Calculated properties

* nickel (Fm-3m, #225), (111) face, 10.0 Å film: WC magnetic moment 0.64 μB/atom
* As<sub>2</sub>BaCu<sub>2</sub> (I4/mmm, #139), (100) face, 4.2 Å film: GGA-PBEsol surface energy 0.82 J/m2
* GeO<sub>4</sub>Si (I4<sub>1</sub>md, #109): HSE calculated smallest direct gap 5.088 eV
* Mo6CoAl (Pm-3): GGA-PBE magnetic moment 0.08 μB/atom
* manganese(II) pyrovanadate (C2/m, #12), Nb<sub>V</sub> defect, 1 in 6: GGA-PBEsol net spin moment of the cell 30 μB, largest spin moment on one atom 3.718 μB
* AlIn<sub>5</sub>N<sub>6</sub> (P-4m2, #115): SCAN volume 14.6 Å³/atom
* Ag<sub>3</sub>Au, (0001) slab, about 10 Å thick: DFT-LDA work function 4.96 eV
* NiZr, (001) slab, about 8 Å thick, with Pt for the outermost Ni: GGA-PBE mean distance to the nearest neighbour 2.678 Å, height between the outermost atoms 6.239 Å, distance from a replaced site to the nearest atom of the rest of the film 2.728 Å
* Ag<sub>3</sub>Au<sub>3</sub>Sn<sub>2</sub> (P-6m2, #187), Ag<sub>Sn</sub><sup>0</sup> defect (site 2 of 2), 24-atom cell, from the pure elements: GGA-PBEsol (remark: doubtful) formation energy 0.05 eV
* rhombohedral chromic chloride: r2SCAN+rVV10 lattice constant a 5.960 Å, lattice constant c 17.23 Å, density 2.975 g/cm³, mean distance to the nearest neighbour 2.345 Å, mean spacing of the layers 5.745 Å [measured: a = 5.947, c = 17.26 Å (rhombohedral, powder, 100 K, hexagonal setting, neutron diffraction); CrCl3 (hexagonal): density 2.87 g/cm³ (298 K)]
* alpha-GeS (Pnma), As substituting for S, 1 in 16: optB88-vdW calculated widest gap near the Fermi level 0.733 eV, calculated gap between filled and empty levels 0.000 eV [measured: undoped GeS (Pnma): band gap 1.7 eV (approximate value)]
* TaTe<sub>4</sub>W (P-6m2, #187), Vac<sub>W</sub><sup>0</sup> defect, 24-atom cell, from the pure elements: optB88-vdW (remark: doubtful: it includes the strain energy of another functional's geometry) formation energy 1.85 eV
* nickel subsulphide (R32, #155), (0001) face, 7.0 Å film: r²SCAN density of states within about 0.2 eV of the Fermi level 0.977 states/eV per atom
* AlAs<sub>6</sub>Ga<sub>5</sub> (P3m1, #156), Ti<sub>Ga</sub> defect (site 1 of 5), 1 in 15: RPBE net spin moment of the cell 0.992 μB, largest spin moment on one atom 0.834 μB
* wurtzite cadmium(II) telluride (P6<sub>3</sub>mc, #186), Cl<sub>Te</sub> defect, 1 in 18: GGA-PBE calculated widest gap near the Fermi level 0.565 eV, calculated gap between filled and empty levels 0.000 eV [measured: CdTe (P63mc): band gap 1.47 eV (film, UV-Vis absorption)]
* Be<sub>4</sub>GaRe (F-43m, #216), C<sub>i</sub><sup>0</sup> defect, 24-atom cell, from the pure elements: GGA-PBE (remark: doubtful: it includes the strain energy of another functional's geometry) formation energy 1.52 eV
* rhombohedral germanium(II) telluride, Te<sub>Ge</sub><sup>0</sup> defect, under -1.6% of biaxial strain in the (0001) plane, 32-atom cell: GGA-PBEsol mean outward shift of the defect site's first shell of neighbours 0.122 Å, largest shift of a host atom 0.200 Å
* alpha-anhydrous magnesium chloride, atomically thin sheet, 3 layers: HSE calculated smallest direct gap 7.300 eV [measured: bulk MgCl2 (R-3m): band gap 9.2 eV]
* Cu<sub>3</sub>SbSe<sub>4</sub> (I-42m, #121), Sb<sub>Cu</sub><sup>0</sup> defect (site 1 of 2), 32-atom cell, from the pure elements: GGA-PBEsol formation energy 1.71 eV
* CHfNNb (P3m1, #156), Vac<sub>Nb</sub><sup>0</sup> defect, 36-atom cell: GGA-PBE density of states within about 0.4 eV of the Fermi level 0.236 states/eV per atom
* diamond-cubic germanium (Fd-3m, #227): GGA-PBEsol volume 23.0 Å³/atom [measured: volume 22.64 Å³/atom (298 K, diffraction)]
* CuSn4 (Ccce), (010) surface, 6.0 Å film: PET-OMAD-S (machine-learned potential) surface energy 0.31 J/m2
* SSeSn (P3m1, #156), atomically thin sheet, 3 layers: LDA (VWN) calculated band gap 0.55 eV [measured: SSeSn (alloy, P-3m1): band gap 1.59 eV (nanostructure, diffuse reflectance)]
* Al<sub>4</sub>PdZn (R-3m, #166), In<sub>Zn</sub> defect, 1 in 4: GGA-PBEsol lattice constant a 4.204 Å, lattice constant c 20.76 Å, mean distance from the doped site to its 8 nearest neighbours 2.755 Å, change in volume per atom 3.164 %
* GeSn (P3m1, #156), Sc<sub>Sn</sub> defect (site 1 of 4), 6.25% Sc: r²SCAN lattice constant a 4.315 Å, lattice constant c 14.36 Å, mean distance from the doped site to its 4 nearest neighbours 2.645 Å, change in volume per atom 0.182 %
* Sn2Si3C4Ge (Cm): r2SCAN+SOC density of states within about 0.4 eV of the Fermi level 0.095 states/eV per atom
* HfNTi (Cmmm, #65), Pb<sub>Ti</sub> defect, 1 in 8: GGA-PBEsol lattice constant a 7.151 Å, lattice constant b 7.414 Å, lattice constant c 3.164 Å, mean distance from the doped site to its 3 nearest neighbours 2.491 Å, change in volume per atom 3.417 %
* HfS<sub>2</sub>Se<sub>2</sub>Ti (P-3m1, #164), H<sub>i</sub><sup>0</sup> defect, 24-atom cell: PBE+D3(BJ) largest shift of a host atom 0.129 Å
* GeO<sub>8</sub>Si<sub>2</sub>Sn (P1, #1): GGA-PBEsol energy of mixing from GeSiO4 and SnSiO4 in the C2 structure -5.327 meV/atom
* GaSeTeTl (R3m, #160): r2SCAN+D3(BJ) lattice constant a 4.096 Å, lattice constant c 25.00 Å
* trichromium silicide (Pm-3n, #223): PW91 density of states within about 0.4 eV of the Fermi level 0.706 states/eV per atom
* BeNi (Pm-3m, #221), (110) face, 9.1 Å film: GGA-PBEsol density of states within about 0.2 eV of the Fermi level 0.433 states/eV per atom